| Crystal | Symmetry | System | expt. | Functional | Result |
|---|---|---|---|---|---|
| antiperovskite Ti3InN | - | [110] axis strained uniaxially by +2.25% | - | DFT (PBE) | energy relative to the unstrained cell 0.677 meV/atom; uniaxial stress, positive in tension 1.585 GPa |
| K2CuFeF6 | P4/mmm | - | - | DFT (PBE) | density of states within about 0.2 eV of the Fermi level 0.302 states/eV per atom; spin polarisation near the Fermi level -64.15 %; largest spin moment on one atom 3.678 μB |
| GaB3N2P2 | Amm2 | at 3 GPa | - | DFT (PBEsol) | volume 10 Å³/atom |
| GeSi4 | R3m | [11-20] axis strained uniaxially by +1.5% | - | Tersoff (force field) | energy relative to the unstrained cell 2.037 meV/atom; uniaxial stress, positive in tension 2.132 GPa |
| Ga3P2As | Imm2 | - | - | PET-OMat-S (machine-learned potential) | bulk modulus 70 GPa |
| CrAl3O6 | R3 | at a pressure of 3 GPa | - | rigid-ion Morse (force field) | volume 9 Å³/atom |
| In2PBi | R3m | - | - | DFT (r2SCAN) | density of states within about 0.2 eV of the Fermi level 0.103 states/eV per atom |
| Mg4SSe2Te | Pmm2 | - | - | PBE0@PBE | theoretical band gap 3.3 eV |
| Ti2CN | P4/mmm | biaxial ε∥ = +2%, (001) plane | - | MACE-MPA-0 (machine-learned potential) | volume 10 Å³/atom |
| tetragonal perovskite lead titanate | - | biaxially strained by +1.5% in the (100) plane, cell otherwise fixed | - | GW (G0W0 from PBE) | theoretical band gap 3.5 eV |
| GeSiO4 | Cmmm | biaxial ε∥ = +1.5%, (001) plane | - | PBE0@PBE | theoretical band gap 5.6 eV |
| 3C-gallium phosphide | - | - | volume 20.24 Å³/atom (diffraction) | PBE+D3(BJ) | volume 21 Å³/atom |